LDA gives wurtzite GaN alloyed with Sc at 41.7% of the cation sites ((0001) film at -3% biaxial strain, one quasi-random Ga28Sc20N48 cell, single domain) (remark: not checked against measurements) a piezoelectric stress constant e33 of 0.96 C m⁻², a piezoelectric stress constant e31 of -0.66 C m⁻², a piezoelectric stress constant e15 of -0.45 C m⁻² and an e31,f of -1.15 C m⁻².

ωB97M-V//ωB97X-D3(BJ) gives gaseous CHCl3 (name: trichloromethane) a weight of Cl-centered 3p orbitals in the fragmented anion's excess-electron orbital of 78 %, a weight of C-centered 2p orbitals in the fragmented anion's excess-electron orbital of 19 % and a r_rms of the excess-electron orbital (fragmented anion) of 2.1 Å.

PBEsol predicts that anatase TiO2 with 1 Ca for Ti and 1 O vacancy in 8 formula units (lowest arrangement found, stress-free, space group Cm, the ideal anatase cell's axes a ≤ b, single domain at 0 K and fixed strain) (remark: the same calculation in r2SCAN+rVV10 missed its lab check; the anatase cell is probably only metastable; the cell is polar, so this may be a frozen ferroelectric's response) has an a-axis relative permittivity between −1 and +1 MV/cm of 65.4, an induced dipole moment per unit volume along a at 1 MV/cm of 5.70 μC/cm² and an a-axis stored energy density U at 1 MV/cm of 2.61 J/cm³.

r2SCAN+rVV10 gives the reaction B-O + NH3 → B-NH2 + H-O of one molecule with one B-O bond in Si28B6P4O75 model of BPSG with three B and two P for every 14 Si (at one 1.35 Å bond picked as typical, with the attacked B bonded to 3 O, and the leaving O to 1 B and 1 Si at an angle of 149° to the bond, with the molecule beside it, before it reacts) (remark: the glass is a bond-switching model; other bonds change too) a distance between the attacked B and the leaving O of 1.36 Å, a distance of the molecule's nitrogen atom from the attacked boron atom of 3.29 Å, a distance d(N–H) between the molecule's N and the H being transferred of 1.02 Å and a distance between the leaving O and the transferred H of 3.87 Å.

HSE06 on r2SCAN geometries predicts that an O atom (bonded to 1 In, 1 Ga and 1 Zn; 2.42 Å from the defect) at an O vacancy (charge 0; the missing O was bonded to 2 Ga and 1 Zn; nearest metals Ga at 1.3 Å, Zn at 1.9 Å, Ga at 2.5 Å, Ga at 3.1 Å and Zn at 3.4 Å) in amorphous-phase InGaZnO4 (remark: such values missed their lab check; a learned potential made the glass) has a C_Q(¹⁷O) of 5.01 MHz.

r2SCAN+rVV10//rev-vdW-DF2 gives CH3NH* dissociation to CH2NH* + H* at the (111) surface of rhodium (remark: not checked against measurements; the slab's lower magnetic state isn't used) an energy of reaction with all species adsorbed separately of -0.22 eV.

r2SCAN+rVV10//rev-vdW-DF2 predicts that loss of a C atom from CCCC* to the Mo(110) surface, leaving CCC* + C* (remark: the same calculation in rev-vdW-DF2 missed its lab check) has an activation energy (Ea) relative to the adsorbed reactant state of 1.48 eV.

PBEsol ΔSCF on r2SCAN+rVV10 geometries gives a Cl atom (bonded to Si, and to Al of the surface) of intact adsorbed SiMe3Cl on bare AlN(10-10) (coverage 1.08 per nm²) (remark: not checked against measurements; at best metastable, as a reacted form is lower) a Cl 2p3/2 binding energy shift relative to Cl bonded to Si in gas-phase trimethylchlorosilane of 0.30 eV.

RPBE//PBE0-D3(BJ) gives the gas-phase reaction SiCl3N(CH3)2 → SiCl3NCH3 + CH3 a ΔH_298K of reaction of 307.6 kJ mol⁻¹.

r²SCAN gives a F_O-F_O pair in sinoite (Si2N2O) (charge 0) (remark: such values missed their lab check) a N 1s binding energy shift relative to defect-free bulk in the initial-state approximation (single atom 2.3 Å from the defect centre) of -0.13 eV, a N 1s binding energy shift relative to defect-free bulk in the initial-state approximation (single atom 2.6 Å from the defect centre) of -0.36 eV, a N 1s binding energy shift relative to defect-free bulk in the initial-state approximation (single atom 2.7 Å from the defect centre) of 0.02 eV, an initial-state ΔEB(N 1s), defective minus perfect crystal, for a single atom 3.0 Å from the defect centre (lower signed value of 2 site types there) of -0.37 eV, an initial-state N 1s core-level binding energy shift relative to the pristine crystal for an atom 3.0 Å from the defect center (higher value of 2 inequivalent site types at that distance) of 0.33 eV and an initial-state ΔEB(N 1s), defective minus perfect crystal, for a single atom 3.1 Å from the defect centre (lower signed value of 2 site types there) of -0.08 eV.

ωB97M-V//ωB97X-D3(BJ) gives gaseous SnHBr2 (name: dibromohydridotin) (remark: not checked against measurements) an ionization energy without geometry relaxation of 8.87 eV, an adiabatic ionization potential of 7.96 eV, a vertical EA of 2.57 eV, an electron affinity (adiabatic) of 3.29 eV and an E(neutral) − E(anion) at the anion's equilibrium geometry of 3.73 eV.

LAK on r2SCAN geometries predicts that an O atom (bonded to 4 In at 2.13 to 2.50 Å) (the higher in coupling of 2 such) in amorphous In2O3 (defect-free, quenched sample 1) (remark: such values missed their lab check; a learned potential made the glass) has a C_Q(¹⁷O) of 1.84 MHz.

RPBE//rev-vdW-DF2 gives SiBr on Si-terminated C54-TiSi2(111) (remark: the same calculation in rev-vdW-DF2 missed its lab check) a formation energy taking SiH4(g), HBr(g) and H2(g) as reference states of -0.51 eV.

r²SCAN gives La4Al5Br2 in No. 65 (axes c < a < b) a lattice parameter along the a axis of 16.272 Å, a unit-cell parameter b of 17.318 Å and a lattice parameter c of 4.367 Å. In experiments on it, a = 16.115, b = 17.206, c = 4.328 Å (diffraction, on the paper's own axes).

optB88-vdW//rev-vdW-DF2 predicts that IrF6* + SiI3* → IrF5* + SiFI3* on the Si-terminated IrSi(011) surface (b < a < c) (remark: this method puts whole depositions too far uphill) has an energy of reaction with all species adsorbed separately of -1.01 eV.

r²SCAN gives a Ga atom (bonded to 4 O; 3.05 Å from the defect) at an O vacancy holding two H (charge 0; as two H on metals; the missing O was bonded to 1 Ga and 3 Zn; nearest metals Ga at 1.8 Å, Zn at 2.0 Å, Zn at 2.2 Å, Zn at 2.2 Å and Ga at 3.0 Å) in amorphous 1:3:2 indium-gallium-zinc oxide (remark: such values missed their lab check; a learned potential made the glass) a quadrupole interaction constant C_Q of the ⁷¹Ga nucleus of 16.2 MHz and a quadrupolar asymmetry parameter ηQ of 0.51.

scalar-relativistic r2SCAN predicts that an isolated pair of neutral Ir and Pt atoms (lowest electronic state found, spin-unrestricted) (remark: spin-contaminated, so the true ground state's may differ) has a 2M_S at R = 0.7 Å of 1.

RPBE on rescaled rev-vdW-DF2 geometries gives Ga in place of one Ni atom 0.7 Å below the Si-terminated NiSi2(111) surface (Ga relaxes off the site) (remark: the same calculation in rev-vdW-DF2 missed its lab check on pure metals) an incorporation energy of Ga in place of Ni (Ga supplied by gaseous GaH3 minus 3/2 H2, removed atom added to the ferromagnetic Ni crystal) of 0.65 eV and an E_segr from a like site at 3.8 Å depth to this site (negative if exothermic) of -1.37 eV.

r2SCAN + spin-orbit coupling predicts that CaPdCd in No. 62 (r2SCAN structure, axes b < a < c) has an areal ballistic conductance for transport normal to the (111) plane of 0.497 ×10¹⁵ S/m².

rev-vdW-DF2 gives Al/Ni-terminated NiAl(110) with adsorbed CH3C(CH2)CH2 (remark: this method missed its lab check) a formation energy relative to CH4(g) and H2(g) of 3.38 eV.

ωB97M(2)//PBE0-D3(BJ) gives the gas-phase reaction YCp2Br → YCp2 + Br (remark: not checked against measurements) a bond-breaking enthalpy at 298 K of 472.0 kJ mol⁻¹.

scalar-relativistic LDA gives an isolated pair of neutral Ar atoms (lowest electronic state found, relative to the separate atoms) (remark: the same calculation in r2SCAN missed its lab check on noble gases' repulsion below 80 eV) an energy relative to the separated atoms at R = 1 Å of 91.73 eV, an energy relative to the separated atoms at R = 1.1 Å of 62.00 eV, an energy relative to the separated atoms at R = 1.2 Å of 44.19 eV, an energy relative to the separated atoms at R = 1.3 Å of 33.57 eV, an energy relative to the separated atoms at R = 1.4 Å of 25.73 eV and an energy relative to the separated atoms at R = 1.5 Å of 19.17 eV.

ωB97X-D3(BJ) predicts that TiI4 + HN(CH3)2 → Ti(N(CH3)2)I3 + HI (protonolysis, gas phase) has a distance between the newly bonded Ti and N atoms in the first product of 1.81 Å, a Ti–N Mayer bond order in the first product (new bond) of 1.28, a Hirshfeld stockholder charge on the first product's titanium atom of 0.27 e, an interatomic distance R(H-I) of the newly created bond in the second product of 1.61 Å and a H–I Mayer bond order in the second product (new bond) of 0.99.

r2SCAN+rVV10 gives a freestanding HfO2 membrane with (001) faces and 6 cation layers, derived from the polar oIII polymorph (Pca2_1) (polar axis c, 1×2 cell, with 2 × (OH⁻ added on the positive face and H⁺ added on the negative face), doped with 1 Ba for Hf and 1 O vacancy per 52 Å² cell, dopants in the outermost cation layer at the polarization's negative face) (remark: not checked against measurements; sensitive to the arrangement of H; the k-mesh can miss a band edge) an ionization potential E_vac − E_VBM at the positively polarized surface of 6.84 eV, an ionisation energy I of the surface with negative bound charge of 6.34 eV, a P+ surface electron affinity of 2.42 eV, an electron affinity (negative polarization face) of 1.91 eV and a calculated electronic band gap (counting any surface states) of 4.43 eV.

transition-state theory on rev-vdW-DF2//r2SCAN+rVV10 gives the reaction RuO4 → RuO3* + O* at a full inhibitor layer of methanethiol (bound by MeSH → CH3S* + ½ H2; 6.3 per nm²), less one molecule per cell, on pristine Ru(0001) (1.57 nm² cell, gas at 10 Pa) (remark: not checked against measurements; from a constrained structure, not a true saddle; its electronic state is in doubt; the inhibitors move aside, over an unknown barrier; with estimated vibrations) a log10 of the reverse rate constant in s⁻¹ at 250 °C of 2.7.

PBEsol gives the band of the symmetric Si-H stretch of SiH2 bonded to Si (one mode per cell) at the reacting site after the step Si2H6(g) → Si2H5* + H* (at the two atoms of one dimer (bare Si and bare Ge)) on clean Si(001)-2×1 (2.4 nm² cell) (remark: the product may have lower forms) a harmonic vibrational wavenumber ν̃ of 2081 cm⁻¹.

r2SCAN+rVV10 predicts that initially bare amorphous Al2O3, after adsorbing 0.9 HCl per nm² (1.11 nm² cell) (remark: a rebuilt layer, which a real surface needn't reach; from a provisional projection; one patch of a glass that a learned potential made) has a mean ICOHP for H-O pairs where the added H binds to 1 O of -9.24 eV and an average covalent bond order ICOBI between H and O for newly added H bonded to 1 O of 0.80.

PBE0-D3(BJ)//ωB97X-D3(BJ) predicts that a gas-phase ligand-exchange intermediate (reactants MoF6 + AlH3, products MoHF5 + AlH2F) (singlet, with both the old and the new bonds) (remark: not checked against measurements) has a 298 K enthalpy referenced to the isolated reactants of -102.8 kJ mol⁻¹.

optB88-vdW//rev-vdW-DF2 gives the surface reaction Rh(CH3CH(CH2)CH3)Cl2(ads) + H(ads) → RhCl2(ads) + CH3CH(CH3)CH3(ads) on Al/Rh-terminated RhAl(110) (remark: this method puts whole depositions too far uphill) an energy of reaction with all species adsorbed separately of -0.63 eV.

r2SCAN + spin-orbit coupling + Boltzmann transport with a constant mean free path predicts that Bi7Cu4S12 in No. 12 (r2SCAN structure, axes b < c < a) (remark: not checked against measurements) has a three-axis average of the transverse orbital MR at a field-mean free path product of 100 T nm of 1.5 %, a three-axis average of the transverse orbital MR at a field-mean free path product of 1000 T nm of 65 %, an orbital Δρ∥/ρ0 averaged over three axes at Bℓ = 100 T·nm of 0.86 % and an orbital Δρ∥/ρ0 averaged over three axes at Bℓ = 1000 T·nm of 23 %.

r2SCAN+rVV10 gives a freestanding ZrO2 membrane with (101) faces and 8 cation layers, derived from the polar oIII polymorph (Pca2_1) (polar axis c, at +3% biaxial strain, with 1 × (OH⁻ added on the positive face and H⁺ added on the negative face) per 39 Å² cell) (remark: not checked against measurements) an avg. cation Bader charge, cation layer no. 7 from positive polar face of 2.68 e and an avg. cation Bader charge, cation layer no. 8 from positive polar face of 2.60 e.

r2SCAN+rVV10 predicts that a shorted capacitor of tetragonal (P4mm) BaTiO3 (001) between Pt(001) electrodes (13 cation planes thick, ending in TiO2, fcc Pt strained to fit the film, abrupt single-domain model, planes counted from the interface that the polarization points away from) (remark: not checked against measurements) has an electronic density of states D(EF) in cation layer 1 of 0.13 per eV per cation, an electronic density of states D(EF) in cation layer 2 of 0.0085 per eV per cation, an electronic density of states D(EF) in cation layer 3 of 0.018 per eV per cation, an electronic density of states D(EF) in cation layer 4 of 0.00033 per eV per cation, an electronic density of states D(EF) in cation layer 5 of 0.0090 per eV per cation and an electronic density of states D(EF) in cation layer 6 of 0.00025 per eV per cation.